Computed values

1. Sr3Fe2O5Br2 in No. 139: DFT (PBEsol) density of states within about 0.4 eV of the Fermi level 0.308 states/eV per atom, spin polarisation near the Fermi level -23.80 %, largest spin moment on one atom 3.017 μB [measured: ordered moment = 4.07 μB (for Fe, at 2 K, by neutron diffraction, on a powder)]
2. CoNi3Si8 in C2/m, +2% biaxial strain in the (100) plane, other dimensions held: vdW-DF-C09 density of states within about 0.4 eV of the Fermi level 0.233 states/eV per atom, energy relative to the unstrained cell 11.39 meV/atom, mean in-plane stress, positive in tension 6.591 GPa
3. ZrCo6Ge6 in No. 191: r2SCAN meta-GGA density of states within about 0.4 eV of the Fermi level 0.559 states/eV per atom
4. WCu5 in P6322, at 3 GPa: r2SCAN meta-GGA density of states within about 0.4 eV of the Fermi level 0.598 states/eV per atom
5. CrTiCN in No. 8, +2.4% (001) biaxial strain: DFT-LDA density of states within about 0.4 eV of the Fermi level 0.511 states/eV per atom, largest spin moment on one atom 1.601 μB
6. Pt2Pd2GeSi in Cm, +2.4% uniaxial strain along [010]: r2SCAN meta-GGA density of states within about 0.4 eV of the Fermi level 0.336 states/eV per atom, uniaxial stress, positive in tension 2.234 GPa
7. ScB5N6 in No. 156, same cell size and shape as AlB5N6: r2SCAN meta-GGA (remark: doubtful: the average over energy may be far from the value at the Fermi level itself, and can even change the other way) density of states within about 0.4 eV of the Fermi level 0.097 states/eV per atom
8. TaMo3Se8 in No. 44, +1% (010) biaxial strain: GFN1-xTB (tight binding) density of states within about 0.4 eV of the Fermi level 0.312 states/eV per atom, energy relative to the unstrained cell 2.013 meV/atom, mean in-plane stress, positive in tension 1.585 GPa
9. RuPd in No. 123, same cell size and shape as MnPd: PW91 density of states within about 0.4 eV of the Fermi level 1.478 states/eV per atom
10. PdNiAg2 in Pmmm, no spin: DFT (PBEsol) (remark: doubtful) density of states within about 0.4 eV of the Fermi level 1.018 states/eV per atom
11. ordered W0.5Mo0.5Al5 in No. 149, pressure: 4 GPa: DFT (PBE) density of states within about 0.4 eV of the Fermi level 0.176 states/eV per atom
12. CdSb4 in No. 14: DFT (PBEsol) density of states within about 0.4 eV of the Fermi level 0.222 states/eV per atom
13. HfW3C2 in No. 194, -2% (0001) biaxial strain: LAK density of states within about 0.4 eV of the Fermi level 0.624 states/eV per atom
14. α-AgF2 in Pbca, -3% uniaxial strain along [100], other dimensions held: rev-vdW-DF2 density of states within about 0.4 eV of the Fermi level 0.596 states/eV per atom, energy relative to the unstrained cell 4.057 meV/atom, uniaxial stress, positive in tension -2.397 GPa
15. HfCoNiSi2 in No. 129: LDA (VWN) density of states within about 0.4 eV of the Fermi level 0.561 states/eV per atom
16. HfMoCN in No. 6: LAK density of states within about 0.4 eV of the Fermi level 0.323 states/eV per atom
17. CoNi4Si10 in No. 87, under biaxial strain of +2% in the (001) plane, other dimensions fixed: DFT (PBEsol) density of states within about 0.4 eV of the Fermi level 0.255 states/eV per atom, mean in-plane stress, positive in tension 6.527 GPa
18. hafnium monosilicide in No. 63: DFT-LDA density of states within about 0.4 eV of the Fermi level 0.370 states/eV per atom
19. HfTa3O8 in No. 148, pressure: 1.5 GPa: r2SCAN meta-GGA density of states within about 0.4 eV of the Fermi level 0.622 states/eV per atom
20. NaAsSTe in No. 25: DFT-LDA density of states within about 0.4 eV of the Fermi level 0.333 states/eV per atom
21. In2MnPbTe4 in I-42m: DFT (PBE) density of states within about 0.4 eV of the Fermi level 0.453 states/eV per atom, largest spin moment on one atom 3.931 μB
22. Nb3W3C5 in No. 8, under biaxial strain of +1.6% in the (001) plane, other dimensions fixed: DFT (PBEsol) density of states within about 0.4 eV of the Fermi level 0.412 states/eV per atom
23. W3MoS4Te4 in Pm, +3% uniaxial strain along [010], other dimensions held: r2SCAN+rVV10 density of states within about 0.4 eV of the Fermi level 0.270 states/eV per atom
24. ordered Hf0.5Ti0.5CuGe in No. 63: r2SCAN meta-GGA density of states within about 0.4 eV of the Fermi level 0.339 states/eV per atom
25. ordered PtS0.5Se1.5 in No. 164, ordered, space group P-3m1, 12% unlike pairs: PBE+D3(BJ) density of states within about 0.4 eV of the Fermi level 0.230 states/eV per atom, energy relative to the P-3m1 order with 25% unlike pairs -0.653 meV/atom
26. Ga5SbP6 in P3m1, on the lattice of Ga5AlP6: DFT (PBEsol) density of states within about 0.4 eV of the Fermi level 0.246 states/eV per atom
27. Zr3Cu2Zn in No. 227, pressure: 3 GPa: DFT-LDA density of states within about 0.4 eV of the Fermi level 0.969 states/eV per atom
28. TiMo4Cr3N8 in No. 156, under biaxial strain of -4.5% in the (0001) plane, other dimensions fixed: DFT (PBEsol) density of states within about 0.4 eV of the Fermi level 0.455 states/eV per atom, energy relative to the unstrained cell 107.2 meV/atom, mean in-plane stress, positive in tension -46.41 GPa
29. In3Cu5O4 in No. 6: DFT (PBE) density of states within about 0.4 eV of the Fermi level 0.117 states/eV per atom
30. GeSi2C2Sn in P3m1, +1.5% biaxial strain in the (0001) plane: PBE+rVV10L density of states within about 0.4 eV of the Fermi level 0.101 states/eV per atom
31. Ti7Cu3Al4 in No. 99: DFT (PBE) density of states within about 0.4 eV of the Fermi level 0.972 states/eV per atom, spin polarisation near the Fermi level 0.84 %, largest spin moment on one atom 0.346 μB
32. AuCu3-type YSn3: DFT (PBE) (remark: doubtful) density of states within about 0.4 eV of the Fermi level 0.457 states/eV per atom